Computed values

Calculations on NaI (Fm-3m) (under 2 GPa) with PET-OMAD-S (machine-learned potential) yield an isotropic shear modulus μ (Hill approximation) of 11.65 GPa, a Young's modulus (Voigt–Reuss–Hill average) of 30.30 GPa, a C11 of 56.22 GPa, a C12 of 9.95 GPa, a C44 of 7.07 GPa and a Poisson's ratio ν_H in the Hill approximation of 0.301. When NaI (Fm-3m) at ambient pressure is measured, the Young's modulus is 22 GPa, the C11 is 30.07 GPa (300 K) and the C44 is 7.37 GPa (single crystal, 293 K, ultrasonic). When NaI (NaCl structure, Fm-3m) at ambient pressure is measured, the Poisson's ratio is 0.272 (polycrystal, 298 K, Voigt-Reuss-Hill average of single-crystal constants, from single-crystal elastic constants). When NaI (cubic, Fm-3m) at ambient pressure is measured, the C12 is 9.12 GPa (single crystal). When NaI (rock salt, Fm-3m) at ambient pressure is measured, the shear modulus is 8.6 GPa (single crystal, 295 K, Hill average of single-crystal constants, ultrasonic pulse). Calculations on B32 LiAl (under uniaxial strain of -3% in the [111] direction) with DFT-r2SCAN yield a density of states within about 0.2 eV of the Fermi energy of 0.134 states/eV per atom, a direction-averaged Drude plasma frequency of 2.760 eV, a c-axis Drude plasma frequency of 2.318 eV, an orientation-averaged ρλ product of 42.04 10⁻¹⁶ Ω m², a bulk resistivity × MFP, basal plane of 35.81 10⁻¹⁶ Ω m² and a product of resistivity and electron mean free path along the c direction of 64.44 10⁻¹⁶ Ω m². With DFT-PBE, we obtain for TiVC2 (P4/mmm) an atomic volume of 9.6 A^3/atom. With MACE-MPA-0 (machine-learned potential), we obtain for Ge2Si (Fm-3m) an atomic volume of 19.5 A^3/atom. With DFT-PBEsol, we obtain for PbSb2O6-type CaSb2O6 (P-31m) an electron band mass of 0.39 m0. With WC, we obtain for cubic Ag2O a theoretical VBM–CBM gap of 0.00 eV. Measurements on it find a band gap of 1.46 eV (p-type). With PET-OMat-S (machine-learned potential), we obtain for simple cubic Bi (Pm-3m) a ΔE relative to R-3m of 53.10 meV/atom. Calculations on HfTiGe2Si2 (F222) with DFT-r2SCAN (remark: without LO-TO splitting) yield a highest optical phonon frequency at Γ of 368 1/cm. Calculations on AlB2N2P (I-4m2) with r²SCAN+rVV10 yield a formation energy per atom of -0.77 eV/atom. With DFT-PBEsol, we obtain for Co2P (Fm-3m) (at the lattice parameters of Ir2P) a mean nearest-neighbor separation of 2.396 Å and a ⟨d⟩ from the Co site to its 4 NNs of 2.396 Å. With DFT-PBEsol, we obtain for rocksalt HfC a density of states within about 0.2 eV of the Fermi energy of 0.141 states/eV per atom, an isotropic shear modulus μ (Hill approximation) of 193.2 GPa, a Young's modulus (Voigt–Reuss–Hill average) of 462.9 GPa, a C11 of 554.5 GPa, a C12 of 105.7 GPa and a C44 of 174.8 GPa. Measurements on it find a shear modulus of 179 GPa (ceramic, 298 K, self-bonded sintered compact), a Young's modulus of 420 GPa (rocksalt, 298 K), a C11 of 500 GPa, a C12 of 114 GPa (B1 NaCl, 298 K) and a C44 of 180 GPa. With DFT (LDA), we obtain for Ti2NbCN2 (I4mm) (remark: doubtful: it includes the strain energy of another functional's geometry) a formation energy per atom of -1.59 eV/atom. With DFT-PBE, we obtain for CsCl-type RhIn (Pm-3m) an atomic volume of 17.0 A^3/atom. In the lab, it shows a volume of 16.32 Å³/atom (diffraction). With DFT-PBEsol, we obtain for zincblende CdSe an average lattice thermal conductivity at 300 K of 8.880 W/m·K and an isotropic average of the lattice thermal conductivity tensor at 300 K in the absence of isotopic disorder of 9.198 W/m·K. In experiments on CdSe (P63mc), the thermal conductivity is 9 W/(m K) (295 K). Calculations on Rh3Cu (P-6m2) with DFT-PBE yield an atomic volume of 13.8 A^3/atom. With DFT (LDA), we obtain for VFe2In (Fm-3m) (at the lattice parameters of VFe2Al) a mean Fermi speed of 1.947 10⁵ m/s and a largest on-site spin moment of 0.000 μ_B. Calculations on ordered In0.5Al0.5N (R3m) with r²SCAN+D4 yield a direction-averaged hole mass m_h (harmonic mean) of 0.425 m0. With DFT-PBEsol, we obtain for CaAl2Se4 (I-4) (remark: without LO-TO splitting) a highest optical phonon frequency at Γ of 384 1/cm. With GW (G0W0 from PBE), we obtain for antifluorite K2S a theoretical VBM–CBM gap of 4.22 eV. With DFT-PBEsol, we obtain for ZrAg2Zn (Fm-3m) an atomic volume of 17.2 A^3/atom. With rSCAN, we obtain for KCuP (P63/mmc) (remark: doubtful: it includes the strain energy of another functional's geometry) a formation energy per atom of -0.30 eV/atom. With SevenNet-l3i5 (machine-learned potential), we obtain for Sr2PdO3 (Immm) a formation energy per atom of -2.05 eV/atom. Calculations on YTlSe2 (R-3m) with DFT-PBEsol yield a lowest optical phonon frequency at Γ (imaginary shown as negative) of 46.67 1/cm, an average lattice thermal conductivity at 300 K of 1.581 W/m·K, an in-plane (⊥ c) lattice thermal conductivity at 300 K of 1.727 W/m·K, a c-axis phonon thermal conductivity κ_ph at T = 300 K of 1.289 W/m·K and an isotropic average of the lattice thermal conductivity tensor at 300 K in the absence of isotopic disorder of 1.587 W/m·K. With DFT-PBEsol, we obtain for rock-salt ScAs (Fm-3m) (-2.4% biaxial strain in the (001) plane) (remark: without LO-TO splitting) a highest optical phonon frequency at Γ of 285 1/cm. Calculations on rocksalt SnAs (Fm-3m) (under 3 GPa) with DFT-PBEsol yield an electron mean free path at 300 K of 15.14 nm. With PET-OMat-S (machine-learned potential), we obtain for α-AlF3 an atomic volume of 11.6 A^3/atom. Experiment gives it a volume of 10.90 Å³/atom (diffraction). Calculations on GaAl2BN4 (I-42m) (biaxial ε_∥ = +1.6%, (100) plane) with PBEsol on HSE06 bands + spin-orbit coupling yield an isotropic average of the electron mobility at T = 300 K of 624.0 cm² V⁻¹ s⁻¹, an average in-plane electron mobility at 300 K (strain plane) of 562.8 cm² V⁻¹ s⁻¹, an out-of-plane electron mobility at 300 K under in-plane strain of 746.5 cm² V⁻¹ s⁻¹, a directionally averaged hole mobility at 300 K of 100.3 cm² V⁻¹ s⁻¹, a mean in-plane hole mobility at 300 K (plane of strain) of 80.10 cm² V⁻¹ s⁻¹ and a component of the hole mobility tensor normal to the strained plane at 300 K of 140.8 cm² V⁻¹ s⁻¹. Calculations on MgCdTe2 (Cm) with PET-OMAD-S (machine-learned potential) yield a formation energy per atom of -0.60 eV/atom. With DFT-r2SCAN, we obtain for L12 Zr3Al (under 4 GPa) an atomic volume of 20.2 A^3/atom. As measured, Zr3Al (Pm-3m) at ambient pressure has a volume of 21.18 Å³/atom (diffraction). Calculations on CsO (P63/mmc) with HSE06@PBE yield a theoretical smallest direct gap of 3.940 eV. Calculations on ZnO (F-43m) (+2.4% uniaxial strain along [110]) with PBE+D3(BJ) yield a direction-averaged hole mass m_h (harmonic mean) of 0.329 m0, a ΔE vs. the undeformed cell of 2.152 meV/atom and an applied uniaxial stress (σ > 0 for tension) of 2.470 GPa. Experiment gives unstrained ZnO (P63mc) a hole mass of 0.59 m_e (overall value). Calculations on La2C (R-3m) with DFT-PBEsol yield a bulk resistivity × MFP, basal plane of 14.68 10⁻¹⁶ Ω m² and a product of resistivity and electron mean free path along the c direction of 34.78 10⁻¹⁶ Ω m².